Calculated properties

| formula | space group | expt. | functional | volume [Å³/atom] |
|---|---|---|---|---|
| monoclinic Co2 Ir1 Ni1 Si4 | Pm, #6 | - | GFN1-xTB (tight binding) | 13.5 |
| tetragonal Al1 B1 P2 | P-4m2, #115 | - | revPBE+D3 | 15.8 |
| orthorhombic Hf1 Ni3 Sn3 Zr2 | Imm2, #44 | - | PBEsol | 18.6 |
| cubic Cd1 Mg3 O4 | Pm-3m, #221 | - | PBEsol | 10.6 |
| orthorhombic Hf1 Si4 Ti1 | F222, #22 | - | PBEsol | 14.9 |
| cubic Mg4 O8 Si1 Sn1 | F-43m, #216 | - | PBEsol | 10.5 |
| monoclinic C1 Si4 | C2/m, #12 | - | MEAM (force field) | 15.9 |
| orthorhombic Ge1 Si4 Sn1 | Imm2, #44 | - | PBE | 23.3 |
| orthorhombic antimony selenide | Pnma, #62 | volume = 27.09 Å³/atom (diffraction) | PBE+D3(BJ) | 26.3 |
| rhombohedral cadmium iodide | R-3m, #166 | CdI2 (P3m1): volume = 35.47 Å³/atom (diffraction) | PBE+D3(BJ) | 35.4 |
| tetragonal Cu2 Rh1 | I4/mmm, #139 | - | PBE | 12.8 |
| orthorhombic Fe2 Mn1 Ni3 | Pmmm, #47 | - | MEAM (force field) | 11.6 |
| orthorhombic Bi1 I2 S2 Sb1 | Pmn21, #31 | - | PBE+D3 | 31.4 |
| trigonal tellurium | P3221, #154 | volume = 34.00 Å³/atom (diffraction) | PBEsol+D3(BJ) | 30.0 |
| monoclinic Ni5 Pd1 | C2/m, #12 | - | PET-OMat-S (machine-learned potential) | 11.6 |
| monoclinic Ge2 Si2 Sn1 | Cm, #8 | - | GFN1-xTB (tight binding) | 24.6 |